Simulation summary

r²SCAN+rVV10 gives RaZrF<sub>6</sub> [R-3, No. 148] an average volume per atom of 15.2 A^3/atom.

DFT-r2SCAN gives LuPt<sub>2</sub>Cd [I4/mmm, No. 139] a compression modulus of 149 GPa.

DFT-PBE gives GdSi [Pnma, No. 62] a compression modulus of 84 GPa.

r²SCANh gives MoSb<sub>2</sub>O<sub>6</sub> [Pc, No. 7] (NM calculation) a calculated direct band gap of 2.80 eV and a calculated density of 5.64 g cm⁻³.

G₀W₀@r²SCAN gives IrSbTe [P2<sub>1</sub>3, No. 198] (start: r²SCAN) a smallest direct quasiparticle gap from G0W0 on top of r2SCAN of 1.61 eV and a lowest direct bandgap relative to the fundamental bandgap (one-shot GW from r2SCAN) of 0.54 eV.

r²SCAN+U gives LiV<sub>2</sub>O<sub>4</sub> [C2/m, No. 12] a calculated band gap of 0.12 eV.

r²SCAN+U predicts that V2O(PO4) [I41/amd] has a highest magnetic moment on any atom of 1.92 μB and a Fermi-level spin polarization magnitude of 100 %. Measurements on V2O(PO4) (C2/c) find an ordered moment of 1.2 μB (single crystal, for V, 4 K, single-crystal neutron diffraction).

DFT-r2SCAN predicts that ZnHfF<sub>6</sub> [R-3, No. 148] has a magnetic moment per atom of 0.00 μB/atom.